Calculated properties

## Ru2CoNiAl4 (space group R-3m), substitutional Mn on the Ru site, 1 in 8
PBE results
electronic density of states near the Fermi level (within about 0.4 eV): 0.338 states/eV per atom

## B1 KF (001), 8.1 Å film
PBEsol results
calculated direct gap E_g,dir: 5.338 eV
measured: bulk KF (rock salt, Fm-3m): band gap = 10.8 eV (mostly low-temperature values)

## Ru3Ga (space group P63/mmc)
SevenNet-l3i5 (machine-learned potential) results
C44: 6.91 GPa
Hill-averaged Poisson ratio: 0.479
longitudinal wave speed c_L in a polycrystal: 4.946 km/s
S-wave velocity of the polycrystalline material: 0.992 km/s
Θ_D (elastic): 139.7 K

## HfZrO4 (space group Pmmn), (010) surface, 8.9 Å film
PBEsol results
average distance from each atom to its closest neighbor: 2.049 angstrom
separation of the film's two opposite outermost atomic planes: 7.291 angstrom
shortest interatomic distance: 1.998 angstrom

## MnCoPdNi5 (space group P4/mmm)
PBEsol results
net magnetic moment μ: 1.10 μB per atom

## TaMoS2Se2 (space group P3m1), neutral Se monovacancy (next to 3 Ta), 24-atom cell, from the pure elements
SevenNet-l3i5 (machine-learned potential) results
remark: doubtful: it includes the strain energy of another functional's geometry
formation enthalpy: 1.76 eV

## orthorhombic FeS2 (001), 6.8 Å film
HSE06 results
remark: doubtful: the k-mesh, or the interpolation on it, may be too coarse
ionization energy: 5.81 eV

## FeVS2Te2 (space group Cm), sheet, 1 layer
vdW-DF-C09 results
electronic density of states near the Fermi level (within about 0.2 eV): 0.479 states/eV per atom
spin polarisation near the Fermi level: -10.76 %
maximum local spin moment: 0.992 Bohr magnetons

## α-LiAlO2 (11-20) (space group R-3m), 12.7 Å film
TPSS results
calculated band gap: 3.79 eV

## TiMoN2 (space group C2/m)
r2SCAN results
electronic density of states near the Fermi level (within about 0.4 eV): 0.347 states/eV per atom

## SnF2 (space group P41212)
PBE results
length of lattice vector a: 5.246 angstrom
lattice constant c: 8.459 angstrom

## CaCdNi5Zn5 (space group P3m1)
MACE-MPA-0 (machine-learned potential) results
V/N: 15.0 Å³/atom

## Sn2GeSi (space group R3m)
PBE results
E_f: 0.08 eV atom⁻¹

## MnP-type NiSi
PBEsol results
remark: doubtful
electronic density of states near the Fermi level (within about 0.2 eV): 0.240 states/eV per atom

## 1T-TaS2, sheet, 2 layers
r2SCAN results
electronic density of states near the Fermi level (within about 0.2 eV): 0.518 states/eV per atom

## monoclinic Cr3Te4 (110), 11.2 Å film
PBEsol results
calculated band gap: 0.00 eV

## CuNiCo4S8 (space group F-43m)
r2SCAN results
electronic density of states near the Fermi level (within about 0.4 eV): 0.499 states/eV per atom
alloy formation enthalpy from the Fd-3m parent compounds CuCo2S4 and NiCo2S4: 4.215 meV atom⁻¹

## HfSn2SiO8 (space group Cmm2), neutral O monovacancy (site 4 of 4), 24-atom cell
HSE06@PBE results
calculated largest gap near E_F: 2.629 eV
calculated energy gap between occupied and unoccupied states: 2.629 eV

## Ga3Al5Sb3As5 (space group Cm)
PBE results
alloy formation enthalpy from the Cm parent compounds Ga3Al5Sb8 and Ga3Al5As8: 32.67 meV atom⁻¹

## ZrSn2S3Se3 (space group Cm)
GLLB-SC results
hole effective mass m_h* harmonically averaged over directions: 0.464 mₑ

## 3R-NbSe2 (space group R3m), sheet, 3 layers
LDA results
remark: doubtful: the k-mesh, or the interpolation on it, may be too coarse
electronic density of states near the Fermi level (within about 0.2 eV): 0.875 states/eV per atom

## beta-MoGe2 (001), 16.4 Å film
rSCAN results
WF: 4.55 eV

## B1 CaSe (110), 6.3 Å film
LDA results
electron affinity: 3.21 eV
measured: CaSe (Fm-3m): electron affinity = 2.32 eV (temperature dependence of conductivity and thermionic emission)

## Ba2HfTaO6 (space group P4/mmm)
LDA results
electronic density of states near the Fermi level (within about 0.4 eV): 0.190 states/eV per atom